With SCAN0, we obtain for C16H12N8S2 (P-1) a calculated minimum direct energy gap of 3.771 eV.
Calculations on C2N2TaTi3 (R-3m) (+1.5% biaxial strain in the (10-10) plane) with GFN1-xTB (tight binding) yield a volume of 9.3 A^3/atom.
With HSE06 hybrid DFT, we obtain for Fe5Co2Ni (R3m) (+2.4% biaxial strain in the (0001) plane) a density of electronic states g(E) within roughly 0.2 eV on either side of the Fermi level of 0.232 states/eV per atom, a DOS spin polarization near E_F of 0.33 % and a largest local magnetic moment (spin contribution) of 3.295 Bohr magnetons.
Calculations on AgCdCuS4Si (I-4) with DFT (PBEsol) yield a formation energy from the elements of -0.51 eV atom⁻¹.
With DFT (PBEsol), we obtain for FeIn3Pt12 (P4/mmm) (remark: without LO-TO splitting) a top zone-centre optical mode of 205 cm^-1.
Calculations on MoTa7 (P4/mmm) (+1% biaxial strain in the (001) plane) with DFT (PBEsol) (remark: doubtful) yield a strain energy per atom of 2.664 meV atom⁻¹.
Calculations on CoPd3 (P63/mmc) with PET-OMat-S (machine-learned potential) yield an elastic constant C44 of 36.25 GPa, a ν_H of 0.364, a polycrystalline longitudinal elastic wave velocity v_l of 4.561 km/s, a speed of sound (shear waves, polycrystal) of 2.107 km/s and an elastic Debye temperature θ_D of 290.4 K.
With B3PW91, we obtain for CdO3Ti (Pnma) a calculated band gap of 3.97 eV. When it is measured, the band gap is 2.8 eV (powder, diffuse reflectance).
Calculations on InNi2 (C2/m) (on the lattice of Cu2In) with DFT (PBEsol) yield a density of electronic states g(E) within roughly 0.2 eV on either side of the Fermi level of 1.061 states/eV per atom.
Calculations on C6H5I2N (P212121) (+1% biaxial strain in the (010) plane) with HSE06+D3(BJ) yield a calculated band gap of 3.79 eV.
With SOGGA11, we obtain for Hf6ZnBi2 (P-62m) a formation energy from the elements of -0.31 eV atom⁻¹.
With DFT (PBEsol), we obtain for AsInS3Se (P1) a bulk modulus of 19 GPa.
Calculations on Al3AsP2 (Immm) with DFT (PBEsol) yield a volume of 16.7 A^3/atom.
Calculations on Al2Cu3Zn (Imma) (-2.4% biaxial strain in the (001) plane) with MACE-MPA-0 (machine-learned potential) yield a volume of 12.7 A^3/atom.
With MACE-MPA-0 (machine-learned potential), we obtain for CoCu3Al4 (P4/mmm) a minimum optical phonon frequency ω_min at the Γ point (imaginary modes negative) of 88.97 cm^-1.
Calculations on Cd6Te7Zn (R3m) with DFT (PBEsol) yield a hole eff. mass (directional harmonic avg.) of 0.146 m0.